| Crystal | Symmetry | System | experiment | Functional | Remark | Result |
|---|---|---|---|---|---|---|
| Al₂Sc₂YP₅ | R3m | - | - | MACE-MPA-0 (machine-learned potential) | - | incompressibility 94 GPa |
| MoWSe₂Te₂ | P3m1 | (0001) biaxial strain, ε = +0.75% | - | DFT (LDA) | - | calculated E_g 0.4 eV |
| TaLuO₄ | P-4m2 | - | - | HSE06@PBE | - | calculated E_g 4.5 eV |
| Sc₂Ge₂Te₅ | P-3m1 | under uniaxial strain of +2% in the [1-100] direction | - | PBEsol0 | - | calculated E_g 1.6 eV |
| berthierite (FeSb2S4) | Pnma | at 4 GPa | FeSb2S4 (Pnma) at ambient pressure: volume = 21.77 Å³/atom (diffraction) | DFT-r2SCAN | - | volume per atom 19 A^3/atom |
| Mn2SnTiO6 | R3 | - | - | PBE+U | - | electron effective mass 1.38 m₀ |
| CuAu-ordered GaAlAs₂ | - | under uniaxial strain of -1% in the [100] direction | - | PET-OMAD-S+D3(BJ) (machine-learned potential) | - | volume per atom 22 A^3/atom |
| GaIn₅Sb₆ | P3m1 | - | - | PET-OMat-S (machine-learned potential) | - | ΔE_f -0.1 eV/atom |
| TaYO₄ | I-4m2 | - | TaYO4 (P2/c): volume = 12.21 Å³/atom (diffraction) | DFT-PBE | - | volume per atom 15 A^3/atom |
| B2 CuPd | Pm-3m | - | formation enthalpy = -25.3 kJ/mol | DFT-r2SCAN | doubtful: it includes the strain energy of another functional's geometry | ΔE_f -0.1 eV/atom |
| VTi₂CN₂ | P-3m1 | under uniaxial strain of -0.8% in the [0001] direction | - | PET-MAD-S 1.6 (machine-learned potential) | - | strain energy per atom 0.637 meV per atom; uniaxial stress (tension positive) -2.713 GPa |
| Al2InN3 | Cmc21 | - | - | MACE-MPA-0 (machine-learned potential) | - | lowest ω_opt(Γ) (< 0 if imaginary) 121.6 cm-1 |
| CdSnF₄ | R-3m | - | - | DFT-PBE | - | static dielectric constant 45 |
| ZnMgO₂ | P3m1 | under uniaxial strain of +2% in the [0001] direction | ZnMgO2 (alloy, P63mc): band gap = 4.5 eV (film) | HSE03 | - | calculated lowest direct bandgap 3.006 eV |
| RuCo | C2/m | +1.5% uniaxial strain along [010] | - | DFT-PBE | - | mean density of states in a window of roughly ±0.2 eV centred on E_F 1.289 states/eV per atom; mean carrier speed at the Fermi energy 3.048 10⁵ m/s; near-E_F spin polarization 7.15 %; maximum atom-resolved spin moment 1.041 μ_B; strain energy per atom 2.521 meV per atom; uniaxial stress (tension positive) 4.486 GPa |
| ZrHfSi₂O₈ | I-4m2 | under uniaxial strain of -1.2% in the [100] direction | - | DFT-PBE | - | lowest ω_opt(Γ) (< 0 if imaginary) 134.9 cm-1; average high-frequency dielectric constant 4.047; mean long-wavelength refractive index 2.012 |
| AuPd3In4 | P3m1 | - | - | DFT-PBEsol | - | unit cell dimension a 3.182 Å; lattice parameter c 17.21 Å; calculated density 10.73 g/cm³; mean nearest-neighbor separation 2.741 Å |
| Mg₄Ba | I4/mmm | - | - | DFT-PBE | - | calculated E_g 0.0 eV |
| ZrVSe2Te2 | Pm | +6.75% shear strain between [010] and [001] | - | PBE+D3(BJ) | - | mean density of states in a window of roughly ±0.2 eV centred on E_F 0.531 states/eV per atom; near-E_F spin polarization 57.09 %; maximum atom-resolved spin moment 1.343 μ_B; strain energy per atom 10.19 meV per atom; σ_shear 1.978 GPa |
| NbTa₂CN₂ | Cm | - | - | DFT-PBE | - | ΔE_f -0.9 eV/atom |
| AlCoAg₂ | Fm-3m | - | - | DFT-PBEsol | - | net magnetic moment μ 0.3 μB per atom |
| In₂SbAs | Pmm2 | - | - | DFT-r2SCAN | doubtful: it includes the strain energy of another functional's geometry | ΔE_f -0.3 eV/atom |
| RbCl | Fm-3m | in the RbBr lattice | unstrained RbCl (rocksalt, Fm-3m): band gap = 8.2 eV (80 K, direct, Γ15(3/2)-Γ1 interband threshold, optical absorption) | HSE06@PBE | - | calculated lowest direct bandgap 5.921 eV |
| AlScMgO₄ | R3m | - | - | SevenNet-l3i5 (machine-learned potential) | - | volume per atom 11 A^3/atom |
| BiNbLi₂O₆ | R-3 | (0001) biaxial strain, ε = +1.5% | - | DFT-PBE | without LO-TO splitting | maximum zone-center phonon frequency (no LO-TO splitting) 710 cm-1 |
| PdFeMn | I4mm | - | - | MACE-MPA-0 (machine-learned potential) | doubtful: it relaxed to a cell whose proportions differ from the given one's by over 8% | ΔE_f 0.0 eV/atom |
| L12-ordered Au₃Ag | - | - | - | WC | - | calculated E_g 0.0 eV |
| WCdMg₂Te₆ | I4/m | - | - | DFT (LDA) | - | mean density of states in a window of roughly ±0.2 eV centred on E_F 0.693 states/eV per atom |
| cubic GaAs | - | - | Vickers hardness = 7.5 GPa (sphalerite, 50 g load), longitudinal speed of sound = 5.15 km/s (acoustic velocity for backward Brillouin scattering), transverse speed of sound = 3.35 km/s (300 K), Debye temperature = 345 K (zincblende, 0 K, from elastic constants) | DFT-PBE | - | Vickers hardness (empirical model) 6.006 GPa; longitudinal wave velocity of the polycrystalline aggregate 4.734 km/s; speed of sound (shear waves, polycrystal) 2.817 km/s; Θ_D (elastic) 322.1 K |
| cubic PbHfO3 | Pm-3m | started as Pmmm | PbHfO3 (perovskite, Pbam): band gap = 3.4 eV (optical measurement) | DFT-HSE06 | - | calculated lowest direct bandgap 3.533 eV; total-energy difference E − E_Pm-3m 0.00 meV per atom |
| PbCdSSe | Pmm2 | - | - | DFT-r2SCAN | doubtful | hole effective mass (harmonic mean over directions) 0.735 m₀ |
| Ga₃InS₄ | P3m1 | - | - | PET-MAD-S 1.6+D3(BJ) (machine-learned potential) | - | C44 11.06 GPa; Poisson's ratio (Voigt–Reuss–Hill average) 0.261 |